Computed values

formula & space group & system & method & remark & result & experimental value \\
\hline
B2GeNiO6 & R-3 & V(Ni)^{0} & r2SCAN+U & - & change in total cell magnetization due to one vacancy -4 μB & - \\
HoInMg & P-62m & (30-31) surface plane & r2SCAN & - & surface energy per unit area 1.21 J/m2 & - \\
Mg2S4SeZn3 & I-4m2 & - & r2SCAN+rVV10 & - & bulk elastic modulus 70 GPa & - \\
SrAg2GeTe4 & I222 & - & r2SCAN+rVV10 & - & density 6.04 g/cc; decomposition energy (negative if stable) 27 meV per atom; E_coh 3.33 eV per atom; electronic DOS g(E_F) 0.06 per eV per atom & - \\
Ag3NSeO3 & R3c & - & HSE06 & - & computed lowest direct bandgap 2.23 eV; density 6.14 g/cc; decomposition energy (negative if stable) 334 meV per atom & - \\
Al8CuO28Si7 & P1 & - & HSE06 & - & computed E_gap 1.84 eV & - \\
BiLa3O6 & R-3 & NM calculation & r2SCANh & - & formation energy per atom -3.06 eV per atom & - \\
Hg3S4Zn & P-43m & (100) surface plane & band alignment in G0W0 (on r2SCAN's bands) & - & IP (G0W0) 6.30 eV & - \\
Cu2Ga2SeS3 & C2 & - & r2SCAN+rVV10 & - & net magnetization 0.00 μB per atom & - \\
olivine-type Er2S4Zn & - & - & HSE06 & 4f levels left out & computed lowest direct bandgap 3.35 eV; computed E_g^SOC 3.30 eV & - \\
F6MgPb & R-3 & - & r2SCAN & - & mean atomic volume 13.8 Å³/atom & volume = 13.88 Å³/atom (diffraction) \\
HfSe6Zr2 & P-3m1 & - & DD-r2SCANH with spin-orbit coupling & - & computed E_gap 0.96 eV & - \\
Pd2Sn & Pnma & (013) surface & r2SCAN & - & workfunction 4.72 eV & - \\
CdO3Zn2 & Cc & (010) surface plane & r2SCAN & - & surface energy per unit area 1.05 J/m2 & - \\
LiPr2Zn16 & R3m & (10-11) surface plane & r2SCAN & - & surface energy per unit area 1.19 J/m2 & - \\
Hf7Zn6 & I4/mmm & - & r2SCAN & - & modulus of rigidity (G) 59 GPa; elastic modulus (E) 152 GPa & - \\